When LiAlO2 (P41212) is measured, the volume is 10.52 Å³/atom (diffraction). When LiAlO2 [R-3m, #166] is calculated with SevenNet-0 (machine-learned potential), the cell volume per atom is 10.0 Å³/atom.
When TiSiO4 [Cmmm, #65] is calculated with DFT (PBE), the bulk elastic modulus is 236 GPa.